Simulation summary

- β-NbON: G0W0 with spin-orbit coupling theoretical E_gap 2.5 eV [measured: NbON (P21/c): band gap 2.1 eV (film)]
- NaAsS2 (space group P2_1/c, #14): TASK theoretical E_gap 2.0 eV [measured: band gap 2.23 eV]
- RaTaSe3 (space group P6_3/mmc, #194): G0W0@r2SCAN G0W0 electron lifetime at 2 eV 4.2 fs, G₀W₀ IMFP for 2 eV electrons 1.5 nm, G₀W₀ IMFP for 5 eV electrons 1.3 nm, inelastic lifetime τ of 2 eV holes in the G0W0 approximation 5.3 fs, hole IMFP at 2 eV (G0W0) 1.9 nm
- Ba4Sc3O10 (space group I4/mmm): r²SCAN (remark: the magnetic order is undecided) magnetization M 0.2 μB/atom
- Mg5Ga6 (space group Cmmm): r²SCAN intermediate-to-maximum principal plasma frequency ratio 0.74, flat-surface absorptance averaged over the solar spectrum 34 %, light transmittance τ_v of a layer of thickness 10 nm under daylight illumination 12.7 %, Q_LSP (−ε′/ε″) at 555 nm 0.00, R(555 nm) 62 %, difference in %R between polarizations (λ = 555 nm) 8 points
- Ga4Se3S (space group P21/m): HSE theoretical E_gap 2.0 eV
- Nd3As2Se (space group Immm, #71): r²SCAN mean atomic volume 27 Å3/atom
- Li2Y4InGe4 (space group C2/m, #12), (001)-oriented surface: r²SCAN WF 3.0 eV
- MgBeTe2 (space group I-42d, #122): r2SCAN+rVV10 magnetization M 0.0 μB/atom
- P2Se5 (space group P2_1/c, #14): r2SCAN+rVV10 mean atomic volume 27 Å3/atom [measured: volume 26.97 Å³/atom (295 K, diffraction)]
- W3Se5S (space group C2/m), temperature: 300, bands: hse06, carriers: holes, doping: 19: strained cells' levels (r2SCAN, without spin-orbit coupling) hole deformation potential 3.9 eV
- Sm3GaO6 (space group Cmc2_1, #36): r²SCAN ΔH_f -3.4 eV per atom
- AlGeP (space group R3m, #160): r²SCAN compression modulus 83 GPa
- Sr3CrSe5 (space group P63/mcm), (10-11) surface: r²SCAN surface energy per unit area 0.6 J/m^2
- YScV2O8 (space group I-4m2, #119): r2SCAN+U theoretical E_gap 3.2 eV
- BaSr2Y6O12 (space group P-6, #174), temperature: 300, mass of: Ba, mass: 27.0: Boltzmann equation in r2SCAN, with Ba's mass set to 27 relative coherence contribution to the lattice thermal conductivity at 300 K (BTE, r2SCAN, one element's mass changed) 17.63 %, 4-phonon to total scattering rate ratio τ_4ph⁻¹/τ_tot⁻¹ for heat-carrying modes with one element's mass rescaled (phonon BTE, r2SCAN, 300 K) 8.3 %, phonon MFP at 50% κ_L accumulation at 300 K from the r2SCAN BTE with the atomic mass of one element modified 9.5 nm, lattice thermal conductivity along the a axis at 300 K from the Boltzmann transport equation in r2SCAN with the atomic mass of one element changed 2.17 W/(m·K), κ_L along b at 300 K (r2SCAN, phonon BTE, modified mass for one element) 2.17 W/(m·K), κ_L along c at 300 K (r2SCAN BTE, mass of one atomic species changed) 6.17 W/(m·K)